[GGA-PBEsol] orthorhombic PdPt2Ge [Fmmm]: energy of formation = -0.40 eV/atom
[r2SCAN meta-GGA] monoclinic SrH2GeO2BrCl [Cm]: lowest optical phonon at the zone centre (negative if imaginary) = -198.5 cm⁻¹, mean electronic relative permittivity = 3.643, long-wavelength refractive index (mean over directions) = 1.909
[GGA-PBEsol] LuIr [P63/mmc]: elastic Debye temperature = 212.1 K; vs lab value: LuIr (cubic, CsCl type, Pm-3m): Debye temperature 254.7 K (calorimetric, relaxation calorimetry)
[r2SCAN+D3(BJ)] K2Li2SeTe [P4mm]: energy of formation = -1.35 eV/atom